formula & space group & case & measured & functional & remark & result \\
\hline
BaZrO2I2 & P4mm & - & - & HSE06@PBE & - & calculated direct gap E$_{g}$,dir 3.127 eV \\
cubic PbTiO3 & Pm-3m & started as Pmmm & - & HSE06 hybrid DFT & - & calculated direct gap E$_{g}$,dir 2.732 eV; ΔE relative to Pm-3m 0.00 meV atom⁻¹ \\
monoclinic HfO2 & P21/c & - & smallest direct gap = 5.61 eV (monoclinic, powder, 300 K, diffuse reflectance) & rSCAN & - & calculated direct gap E$_{g}$,dir 4.635 eV \\
monoclinic ordered Sc$_{0.25}$Ga$_{0.25}$Al$_{0.5}$N & Cm, #8 & at 10 GPa & - & HSEsol & - & calculated direct gap E$_{g}$,dir 4.743 eV \\
Ga2AlAsSb2 & Imm2 & - & - & DFT (PBE) & doubtful: the gap is so narrow that the bands may be crossed or inverted & calculated direct gap E$_{g}$,dir 0.091 eV \\
orthorhombic STO & Imma, #74 & -1% uniaxial strain along [100] & unstrained SrTiO3 (Pm-3m): smallest direct gap = 3.85 eV (spectroscopic ellipsometry at room temperature) & DFT (PBEsol) & - & calculated direct gap E$_{g}$,dir 1.963 eV \\
cubic perovskite potassium cadmium fluoride & - & - & - & RPBE & - & calculated direct gap E$_{g}$,dir 4.386 eV \\
GaBP2 & R3m & -0.8% biaxial strain in the (0001) plane & - & r2SCAN+D3(BJ) & - & calculated direct gap E$_{g}$,dir 1.510 eV \\
hexagonal lanthana & P6/mmm, #191 & started as P-62m & La2O3 (C-form, Ia-3): optical gap = 5.6 eV (film, onset of strong absorption, UV absorption edge) & GW (G0W0 from PBE) & - & calculated direct gap E$_{g}$,dir 3.144 eV \\
tetragonal lanthanum tantalate & P-4m2, #115 & on the lattice of LuTaO4 & - & DFT (PBEsol) & - & calculated direct gap E$_{g}$,dir 1.553 eV \\
trigonal InB$_{3}$Al$_{2}$N$_{6}$ & P3m1, #156 & - & - & DFT (PBEsol) & - & calculated direct gap E$_{g}$,dir 0.705 eV \\
monoclinic YScTa$_{2}$O$_{8}$ & P2, #3 & +1.5% uniaxial strain along [100] & - & DFT (PBEsol) & - & calculated direct gap E$_{g}$,dir 4.173 eV \\